Calculated properties

When Ge1 Ni4 Si3 [R3] is calculated with MACE-MPA-0 (machine-learned potential), the volume per atom is 11.7 Å³ per atom.
When Fe2PF [R-3m] is calculated with PBEsol (remark: doubtful: the cell's symmetry or starting geometry may have kept it from a lower structure), the volume per atom is 11.9 Å³ per atom.
When Ga4 N1 P3 [R3m] is calculated with r²SCAN, the volume per atom is 18.0 Å³ per atom.
We ran PBEsol on As1 Br1 Fe2 [P-6m2] (ferromagnetic order) and found that its volume per atom is 16.6 Å³ per atom.
When MnPtPdNi [Pmmm] is calculated with LDA, the volume per atom is 12.8 Å³ per atom.
When AgSbSe2 [P4/mmm] (+1.5% uniaxial strain along [110]) is calculated with r²SCAN+D4, the volume per atom is 23.4 Å³ per atom.
We ran PET-OMat-S (machine-learned potential) on the Ni-In compound Ni2In3 [P-3m1] and found that its volume per atom is 18.2 Å³ per atom. Experimentally, it has a volume of 17.65 Å³/atom (diffraction).
When CsCuCrF6 (cesium copper chromium fluoride) [C2/c] is calculated with PBE+U, the volume per atom is 16.2 Å³ per atom.
We ran GFN1-xTB (tight binding) on AgCuCl2 (silver copper chloride) [P3m1] and found that its volume per atom is 23.7 Å³ per atom.
We ran LDA on Cs3ZnBr5 [I4/mcm] and found that its volume per atom is 35.3 Å³ per atom.
When Ga5AlP6 (gallium aluminum phosphide) [C222] (+2.4% (001) biaxial strain) is calculated with PBEsol, the volume per atom is 20.7 Å³ per atom.
When O4 Si1 Ti1 [I4_1md] is calculated with MACE-MPA-0 (machine-learned potential), the volume per atom is 9.3 Å³ per atom.
When Ag5Al3Sb4 [Pmm2] is calculated with PBEsol, the volume per atom is 20.6 Å³ per atom.
When Co4V4Ge7 (cobalt vanadium germanide) [I4/mmm] is calculated with PBE, the volume per atom is 13.4 Å³ per atom.
When As2 Ba1 Fe9 P3 [P6_3/mmc] is calculated with PBE, the volume per atom is 14.0 Å³ per atom.
We ran PBEsol on HgGeO3 [R32] (at 6 GPa) and found that its volume per atom is 11.4 Å³ per atom.
We ran PET-OMAD-S (machine-learned potential) on CsCu2Br3 (cesium copper bromide) [Cmcm] (at 1 gigapascals) and found that its volume per atom is 26.3 Å³ per atom. When CsCu2Br3 (Cmcm) at ambient pressure is measured, the volume is 29.52 Å³/atom (diffraction).
When the Co-Fe compound CoFe [Amm2] is calculated with MACE-MPA-0 (machine-learned potential), the volume per atom is 11.6 Å³ per atom. As measured, CoFe (Pm-3m) has a volume of 11.66 Å³/atom (diffraction).
When SnPbSi6 (tin lead silicide) [R3m] is calculated with PET-OMAD-S (machine-learned potential), the volume per atom is 23.6 Å³ per atom.
We ran SevenNet-0 (machine-learned potential) on tetragonal BaTiO3 [P4mm] (-1.5% uniaxial strain along [001]) and found that its volume per atom is 13.5 Å³ per atom. Experimentally, unstrained BaTiO3 (P4mm) has a volume of 12.85 Å³/atom (diffraction).
When CdHgS2 [Cm] is calculated with PBEsol, the volume per atom is 25.1 Å³ per atom.
When hcp Co [P6_3/mmc] (+1.2% (0001) biaxial strain) is calculated with MEAM (force field), the volume per atom is 11.2 Å³ per atom. Experimentally, unstrained Co (P63/mmc) has a volume of 11.07 Å³/atom (diffraction).
We ran Tersoff (force field) on zinc-blende BeO (+0.8% (111) biaxial strain) and found that its volume per atom is 7.5 Å³ per atom. Experiment gives unstrained BeO (P63mc) a volume of 6.90 Å³/atom (diffraction).
When As3 Ga5 N2 [C2] is calculated with PBEsol, the volume per atom is 17.3 Å³ per atom.